Computed values

Calculations on In3Al2P5 [R3m] with DFT-PBEsol yield a longitudinal speed of sound in a polycrystal of 5.582 km/s, a transverse speed of sound in a polycrystal of 3.048 km/s and an elastic Debye temperature of 354.4 K. With DFT (LDA), we obtain for LiVPtZn intermetallic [F-43m] a longitudinal speed of sound in a polycrystal of 5.097 km/s, a transverse speed of sound in a polycrystal of 2.686 km/s and an elastic Debye temperature of 382.7 K. Calculations on sodium beryllium zinc phosphide (NaBe2Zn2P3) [R3m] (R3m chemical order, 67% hetero-pairs) with DFT-PBEsol yield a longitudinal speed of sound in a polycrystal of 5.716 km/s, a transverse speed of sound in a polycrystal of 3.314 km/s and an elastic Debye temperature of 431.9 K. Calculations on Ti3Al intermetallic [Pm-3n] with DFT-r2SCAN yield a longitudinal speed of sound in a polycrystal of 6.768 km/s, a transverse speed of sound in a polycrystal of 3.692 km/s and an elastic Debye temperature of 480.0 K. In the lab, Ti3Al (P63/mmc) shows a Debye temperature of 495 K (polycrystal, calorimetric, specific heat). With DFT-PBEsol, we obtain for lead tin titanium oxide (Pb2SnTiO6) [P4mm] a longitudinal speed of sound in a polycrystal of 4.767 km/s, a transverse speed of sound in a polycrystal of 2.509 km/s and an elastic Debye temperature of 353.7 K. Calculations on A15 Ta3Au with PET-MAD-S 1.6 (machine-learned potential) yield a longitudinal speed of sound in a polycrystal of 3.785 km/s, a transverse speed of sound in a polycrystal of 1.836 km/s and an elastic Debye temperature of 235.8 K. Calculations on MgCs2SiTeSe3 [Cm] with DFT-PBEsol yield a longitudinal speed of sound in a polycrystal of 2.757 km/s, a transverse speed of sound in a polycrystal of 1.510 km/s and an elastic Debye temperature of 157.6 K. With DFT-HSE06, we obtain for half-Heusler HfPtPb [F-43m] a longitudinal speed of sound in a polycrystal of 3.964 km/s, a transverse speed of sound in a polycrystal of 2.104 km/s and an elastic Debye temperature of 250.2 K. Calculations on WMo3 [Fm-3m] (at 5 GPa) with DFT-HSE06 yield a longitudinal speed of sound in a polycrystal of 6.451 km/s, a transverse speed of sound in a polycrystal of 3.534 km/s and an elastic Debye temperature of 472.9 K. Calculations on sodium iridium sulfide (Na4IrS4) [C2/m] with DFT-r2SCAN (remark: not the ground state) yield a longitudinal speed of sound in a polycrystal of 3.430 km/s, a transverse speed of sound in a polycrystal of 1.557 km/s and an elastic Debye temperature of 186.5 K. Calculations on HfIr7 intermetallic [Fm-3m] with PET-OMat-S (machine-learned potential) yield a longitudinal speed of sound in a polycrystal of 5.087 km/s, a transverse speed of sound in a polycrystal of 2.963 km/s and an elastic Debye temperature of 396.6 K. With PET-OMat-S (machine-learned potential), we obtain for lanthanum mercury antimonide (La3Hg3Sb4) [I-43d] a longitudinal speed of sound in a polycrystal of 2.874 km/s, a transverse speed of sound in a polycrystal of 1.146 km/s and an elastic Debye temperature of 125.4 K. Calculations on CrPt2Cu intermetallic [P4/mmm] with DFT-PBEsol yield a longitudinal speed of sound in a polycrystal of 4.967 km/s, a transverse speed of sound in a polycrystal of 2.747 km/s and an elastic Debye temperature of 384.3 K. With PET-OMat-S (machine-learned potential), we obtain for CrCu3 intermetallic [Pm-3m] (remark: not the ground state) a longitudinal speed of sound in a polycrystal of 4.460 km/s, a transverse speed of sound in a polycrystal of 2.197 km/s and an elastic Debye temperature of 314.7 K. Calculations on titanium iridium germanide (TiIrGe) [P-6m2] with DFT (LDA) yield a longitudinal speed of sound in a polycrystal of 5.302 km/s, a transverse speed of sound in a polycrystal of 2.673 km/s and an elastic Debye temperature of 365.8 K. When TiIrGe (Pnma) is measured, the Debye temperature is 399 K (polycrystal, calorimetric, T^3 term of low-temperature specific heat). Calculations on BaFeSb2O6 [R3] with DFT-PBEsol (remark: doubtful) yield a longitudinal speed of sound in a polycrystal of 3.494 km/s, a transverse speed of sound in a polycrystal of 1.567 km/s and an elastic Debye temperature of 209.5 K. With DFT-PBEsol, we obtain for Mn3NP [Cmcm] a longitudinal speed of sound in a polycrystal of 7.612 km/s, a transverse speed of sound in a polycrystal of 4.027 km/s and an elastic Debye temperature of 623.1 K. Calculations on Mo2IrCo2Pt3 intermetallic [Pmm2] with DFT-PBEsol yield a longitudinal speed of sound in a polycrystal of 5.184 km/s, a transverse speed of sound in a polycrystal of 2.695 km/s and an elastic Debye temperature of 373.8 K. Calculations on vanadium indium nitride (V3InN) [Pm-3m] with PET-OMAD-S (machine-learned potential) yield a longitudinal speed of sound in a polycrystal of 6.305 km/s, a transverse speed of sound in a polycrystal of 3.249 km/s and an elastic Debye temperature of 466.4 K. Calculations on rock-salt CsH with PET-OMat-S (machine-learned potential) yield a longitudinal speed of sound in a polycrystal of 2.370 km/s, a transverse speed of sound in a polycrystal of 1.442 km/s and an elastic Debye temperature of 147.2 K. Calculations on V2Cu3Pd3 intermetallic [Fmmm] with DFT-PBEsol yield a longitudinal speed of sound in a polycrystal of 5.264 km/s, a transverse speed of sound in a polycrystal of 2.579 km/s and an elastic Debye temperature of 363.9 K. With DFT-r2SCAN, we obtain for NiPd4In intermetallic [Cmmm] a longitudinal speed of sound in a polycrystal of 4.616 km/s, a transverse speed of sound in a polycrystal of 2.176 km/s and an elastic Debye temperature of 295.8 K. With PET-OMAD-S (machine-learned potential), we obtain for Zr4B3C [Pm-3m] a longitudinal speed of sound in a polycrystal of 7.036 km/s, a transverse speed of sound in a polycrystal of 4.060 km/s and an elastic Debye temperature of 558.4 K. Calculations on pyrite-type PdF2 with PET-OMAD-S (machine-learned potential) yield a longitudinal speed of sound in a polycrystal of 4.723 km/s, a transverse speed of sound in a polycrystal of 1.909 km/s and an elastic Debye temperature of 279.8 K.